Calculated properties

[DFT-r2SCAN] Hf3 S2 Se2 Te2, As_Te in a sheet, 1 in 6: DOS within ~0.4 eV of EF = 0.100 states/eV per atom
[DFT-PBEsol] Hf3ZrO8 [Pmm2], Y substituting for Hf (site 2 of 2), 1 in 6: a-axis lattice constant = 3.599 Å, lattice parameter b = 7.242 Å, c = 5.159 Å, avg. dopant–NN distance (4 neighbors) = 2.243 Å, volume change per atom = 2.388 %
[PBE+D3] Cl1 H2 Li1 O1 [Cmcm, No. 63]: cell volume per atom = 11 A^3/atom; vs measured: volume = 11.26 Å³/atom (173 K, diffraction)
[DFT (LDA)] In3 Te4 [R3̄m, No. 166], ultrathin sheet, 2 layers: DOS within ~0.2 eV of EF = 0.212 states/eV per atom
[DFT-PBE] rutile HfO₂, (001) slab, 8.1 Å film: E_vac − E_CBM = 2.0 eV; vs measured: HfO2 (phase not stated): electron affinity = 2.5 eV
[PBE0@PBE] Cd1 Pb1 Te2 [R3m, No. 160], ultrathin sheet, 2 layers: E_vac − E_CBM = 4.1 eV
[DFT-PBE] Au [I4/mmm, No. 139], under +1.6% of biaxial strain in the (001) plane (remark: doubtful: the k-mesh, or the interpolation on it, may be too coarse): DOS within ~0.4 eV of EF = 0.260 states/eV per atom
[DFT-PBEsol] Ir2 Ru1 Si6 [I4/mmm, No. 139], (100) slab, 3.9 Å film: average nearest-neighbour interatomic distance = 2.371 Å, film thickness (nucleus to nucleus) = 4.288 Å, minimum atomic pair distance r_min = 2.349 Å